First-principles data

[PBEsol] hafnium(IV) silicate (HfSiO4) (Cmmm), (100) in-plane biaxial strain of -1.2%: computed band gap = 1.57 eV [measured: unstrained HfSiO4 (amorphous): band gap 6.0 eV]
[GW (G0W0@PBEsol)] GaAl3N4 (Pm-3m), (001) in-plane biaxial strain of +0.75%: computed band gap = 3.25 eV [measured: Al0.75Ga0.25N (alloy, wurtzite, P63mc): band gap 5.25 eV (film, 300 K, deep-UV photoluminescence)]
[PBEsol] SnIn2CuO6 (P-6m2), at the lattice parameters of CdIn2SnO6: computed band gap = 0.00 eV
[HSE06] AuB3O6 (C2): computed band gap = 0.00 eV
[GLLB-SC] MoWS4 (P-6m2): computed band gap = 1.40 eV [measured: MoWS4 (alloy, P63/mmc): band gap 1.4 eV (photoluminescence at ambient conditions)]
[B3LYP] Hf3ZrO8 (Cmmm): computed band gap = 5.67 eV
[LDA] PtSiCSn (P3m1), (0001) in-plane biaxial strain of +0.75%: computed band gap = 0.00 eV
[HSE06] WVSe5 (Pmn21), under 2.5 GPa (remark: doubtful: the step to a band edge, which was taken from another method's bands, may not hold here): computed band gap = 0.94 eV
[LDA] ZrCdCSe (P3m1), -1% uniaxial strain parallel to [0001]: computed band gap = 0.87 eV
[LDA] Mo2S3Se (Cm): computed band gap = 0.69 eV [measured: Mo2S3Se (alloy, P63/mmc): optical gap 1.79 eV (1 layer, photoluminescence)]
[HSE06@PBE] Zr3SiO8 (Immm): computed band gap = 4.42 eV
[GW (G0W0@LDA)] elemental silicon (Si): computed band gap = 1.19 eV [measured: band gap 1.12 eV (adamantine, 300 K)]
[PBEsol] Ba2FeNbO6 (P4/mmm), +2.4% biaxial strain in the (001) plane: computed band gap = 0.00 eV
[PBEsol] GaIn3Te4, freestanding sheet: computed band gap = 1.45 eV
[PBE] half-Heusler PdScSb: computed band gap = 0.28 eV [measured: band gap 0.23 eV]
[HSE06@PBE] ZrSe2, sheet: computed band gap = 1.37 eV